Simulation summary

GFN1-xTB (tight binding) gives ordered In0.5Ga0.5P (P3m1) (remark: without LO-TO splitting) a highest optical phonon frequency at Γ of 370 1/cm. Measurements on In0.5Ga0.5P (alloy, F-43m) find a highest zone-centre phonon of 372 cm⁻¹ (infrared transmission).